Calculated properties

Q: What does revPBE+D3(BJ) give for trigonal Cd2SSe (P3m1)?
A: The computed VBM–CBM gap is 0.85 eV.

Task: estimate the DFT (LDA) result for tetragonal Zr2N (P42/mnm) (remark: doubtful: it includes the strain energy of another functional's geometry).
Answer: E_f -1.68 eV atom⁻¹

Q: What does RPBE give for BaAl2SnO6 (R32) (remark: doubtful: it includes the strain energy of another functional's geometry)?
A: The E_f is -2.26 eV atom⁻¹.

Q: What does HSE06@PBE give for Mg2ZnO3 (I4/mmm) (+4.5% shear strain between [001] and [110])?
A: The computed VBM–CBM gap is 4.30 eV.

Q: What does revPBE give for B2 RhAl (Pm-3m) (remark: without LO-TO splitting)?
A: The maximum zone-center phonon frequency (no LO-TO splitting) is 277 cm^-1.

Task: estimate the DFT-PBE result for tetragonal TiNb4N5 (I4/mmm) (biaxially strained by +1% in the (100) plane, cell otherwise fixed).
Answer: strain energy Es 4.427 meV atom⁻¹ and avg. in-plane stress (+ = tension) 6.385 GPa

Q: What does PET-OMat-S (machine-learned potential) give for rhombohedral Al6GaAs5Sb2 (R3m) (+1.6% equibiaxial strain in (0001))?
A: The mean atomic volume is 26.0 Å³ per atom.

Q: What does HSEsol give for monoclinic Mn2SeTe (P2/m)?
A: The computed VBM–CBM gap is 1.31 eV.
In experiments on Mn2SeTe (alloy, P63mc), the band gap is 2.7 eV (film, UV-visible optical transmission).

Q: What does MACE-MPA-0 (machine-learned potential) give for Pd (Fm-3m)?
A: The G_VRH is 46.29 GPa, the VRH-averaged elastic modulus E is 125.1 GPa, the single-crystal elastic constant C11 is 170.7 GPa, the single-crystal elastic constant C12 is 125.5 GPa, the single-crystal elastic constant C44 is 74.49 GPa and the Poisson's ratio (Voigt–Reuss–Hill average) is 0.352.
Experiment gives Pd (Fm-3m) a shear modulus of 43.5 GPa (fcc), a Young's modulus of 121 GPa, a C11 of 227 GPa (fcc, 300 K), a C12 of 176.04 GPa (fcc, single crystal, 300 K, adiabatic), a C44 of 71.37 GPa (single crystal, 293 K, ultrasonic) and a Poisson's ratio of 0.39 (fcc, 298 K, annealed).

Task: estimate the PET-OMAD-S (machine-learned potential) result for orthorhombic VWB2 (Pmm2) (remark: doubtful: it relaxed to a cell whose proportions differ from the given one's by over 8%).
Answer: frequency of the lowest Γ-point optical mode (negative values denote imaginary frequencies) 181.6 cm^-1

Task: estimate the Stillinger-Weber (force field) result for trigonal ZnHgS2 (P3m1) (-0.5% equibiaxial strain in (10-10)).
Answer: strain energy Es 0.458 meV atom⁻¹ and avg. in-plane stress (+ = tension) -0.662 GPa

Q: What does PET-OMAD-S (machine-learned potential) give for wurtzite aluminum arsenide (P63mc)?
A: The mean atomic volume is 22.9 Å³ per atom.
Measurements on AlAs (F-43m) find a volume of 22.67 Å³/atom (diffraction).

Q: What does DFT-HSE06 give for an atomically thin sheet of Fe2S2Se (remark: not the ground state; doubtful)?
A: The net magnetic moment μ is 0.67 μB per atom.

Q: What does DFT-PBE give for Ba3ZrSn2O9 (Cmmm)?
A: The computed VBM–CBM gap is 1.82 eV.

Task: estimate the DFT-PBEsol result for an atomically thin sheet of hafnium disulfide (HfS2) (remark: without LO-TO splitting).
Answer: maximum zone-center phonon frequency (no LO-TO splitting) 324 cm^-1

Task: estimate the RPBE result for trigonal Ba3SiSe (P3m1) (remark: doubtful: it includes the strain energy of another functional's geometry).
Answer: E_f -0.73 eV atom⁻¹